At the DFT-PBEsol level, InYN2 in R3m shows a cell volume per atom of 16.7 Å³ per atom.
At the DFT (LDA) level, ZrTi4Nb3N8 in R3m (at 10 GPa) shows a cell volume per atom of 9.6 Å³ per atom.
At the DFT-PBE level, LaNiO3 in Pm-3m (at 3 GPa) shows a cell volume per atom of 11.1 Å³ per atom. Measurements on LaNiO3 (R-3c) at ambient pressure find a volume of 11.25 Å³/atom (diffraction).
At the DFT-PBE level, Cu2FeGeS4 in I-42m (-1.6% uniaxial strain along [001]) (remark: not the ground state) shows a cell volume per atom of 18.7 Å³ per atom. Measurements on unstrained Cu2FeGeS4 (I-42m) find a volume of 18.63 Å³/atom (diffraction).
At the EAM (force field) level, TaW2 in Fmmm (ε_biax = -0.75% in the (001) plane) shows a cell volume per atom of 16.3 Å³ per atom.
According to PET-OMat-S (machine-learned potential), double perovskite Cs2NaYCl6 has a cell volume per atom of 32.4 Å³ per atom. In the lab, it shows a volume of 30.97 Å³/atom (diffraction).
At the DFT-r2SCAN level, Sr2Tl2NP in Pmmm shows a cell volume per atom of 28.1 Å³ per atom.
At the DFT-PBEsol level, KBiF4 in Cmmm shows a cell volume per atom of 20.4 Å³ per atom.
According to DFT-r2SCAN, In2AlSb3 in Imm2 has a cell volume per atom of 33.2 Å³ per atom.
According to SevenNet-0+D3(BJ) (machine-learned potential), SrSnTi2O6 in P4/mmm (at 4 GPa) has a cell volume per atom of 11.8 Å³ per atom.
At the DFT-PBE level, Na4TeO5 in P-1 (ε_biax = -1.2% in the (100) plane) shows a cell volume per atom of 12.6 Å³ per atom. In experiments on unstrained Na4TeO5 (P-1), the volume is 11.88 Å³/atom (diffraction).
At the DFT (LDA) level, Si2CO6 in C2 (ε_biax = -1% in the (001) plane) shows a cell volume per atom of 9.9 Å³ per atom.
At the Stillinger-Weber (force field) level, CdHgZn2S4 in P3m1 shows a cell volume per atom of 22.2 Å³ per atom.
At the PET-OMat-S (machine-learned potential) level, TaNbCN in P3m1 (ε_biax = +1.2% in the (11-20) plane) shows a cell volume per atom of 14.0 Å³ per atom.
At the MACE-MPA-0 (machine-learned potential) level, rock-salt KCl in Fm-3m (at 2 GPa) shows a cell volume per atom of 29.6 Å³ per atom. Experimentally, KCl (Fm-3m) at ambient pressure has a volume of 31.08 Å³/atom (298 K, diffraction).
According to DFT-PBEsol, Nb2O5 in P2/m has a cell volume per atom of 13.8 Å³ per atom. When Nb2O5 (C2/c) is measured, the volume is 11.91 Å³/atom (diffraction).
According to DFT-PBE, GeHfO3 in I4/m (at 0.5 GPa) has a cell volume per atom of 16.4 Å³ per atom.
According to DFT-PBEsol, InAl3C3 in P-6m2 (uniaxial strain ε = -1.5% along [1-100]) has a cell volume per atom of 13.5 Å³ per atom.
According to optB88-vdW, Hg2SSe in Cm (ε_biax = +2.4% in the (001) plane) has a cell volume per atom of 29.1 Å³ per atom.
According to CHGNet 0.3.0 (machine-learned potential), LaNi3 in R-3m (-0.5% biaxial strain in the (0001) plane) has a cell volume per atom of 15.3 Å³ per atom. When unstrained LaNi3 (R-3m) is measured, the volume is 15.56 Å³/atom (diffraction).
At the MACE-MPA-0 (machine-learned potential) level, BiTiO3 in Pm-3m shows a cell volume per atom of 12.5 Å³ per atom.
At the MACE-MPA-0 (machine-learned potential) level, Ga2AlSb3 in P3m1 shows a cell volume per atom of 29.8 Å³ per atom.
At the DFT-r2SCAN level, Ni4O5 in Cmcm (remark: doubtful) shows a cell volume per atom of 8.9 Å³ per atom.
According to PET-OMat-S (machine-learned potential), alpha-AlF3 in R-3c has a cell volume per atom of 11.6 Å³ per atom. Measurements on it find a volume of 10.92 Å³/atom (diffraction).
At the PBE+U level, Li4MnB2O6 in Pnnm shows a cell volume per atom of 9.6 Å³ per atom.
At the PET-OMAD-S (machine-learned potential) level, SnBi2Te4 in I-4m2 (at 4 GPa) shows a cell volume per atom of 31.2 Å³ per atom.
At the rVV10 level, Sn3C2Ge in P3m1 shows a cell volume per atom of 20.8 Å³ per atom.
At the PET-OMat-S (machine-learned potential) level, ScAlO3 in I4/mcm (at 16 GPa) shows a cell volume per atom of 9.0 Å³ per atom. Experiment gives ScAlO3 (Pnma) at ambient pressure a volume of 9.30 Å³/atom (293 K, diffraction).
At the PET-OMAD-S (machine-learned potential) level, MoRu in P-6m2 shows a cell volume per atom of 14.3 Å³ per atom.
At the PET-OMat-S (machine-learned potential) level, Al3Au in Pm-3m shows a cell volume per atom of 16.4 Å³ per atom.
According to PET-OMAD-S (machine-learned potential), InGa3O6 in R3 (-2% biaxial strain in the (0001) plane) has a cell volume per atom of 10.2 Å³ per atom.
According to DFT-PBEsol, PbTi2ZrO6 in I-42m has a cell volume per atom of 11.4 Å³ per atom.